First-principles data

According to DFT-r2SCAN, La6As2Se3S in C2 has an average volume per atom of 28 A^3/atom.
At the DFT-r2SCAN level, Ti4Mo3Pt in Pmmm shows an average volume per atom of 16 A^3/atom.
According to DFT-r2SCAN, Mg2NiIr in Fm-3m has an average volume per atom of 14 A^3/atom.
At the DFT-r2SCAN level, ordered Mg0.75Hg0.25S in P-43m shows an average volume per atom of 23 A^3/atom.
At the DFT (LDA) level, BaCuZn2 in R-3m shows an average volume per atom of 22 A^3/atom.
At the PET-MAD-S 1.6 (machine-learned potential) level, NbPt2 in Immm (+1.6% biaxial strain in the (001) plane) shows an average volume per atom of 16 A^3/atom. Experimentally, unstrained NbPt2 (Immm) has a volume of 15.60 Å³/atom (diffraction).
At the HSEsol level, CuIn in P6/mmm shows an average volume per atom of 18 A^3/atom.
According to PET-OMAD-S (machine-learned potential), Cd2SiSeS3 in P1 has an average volume per atom of 23 A^3/atom.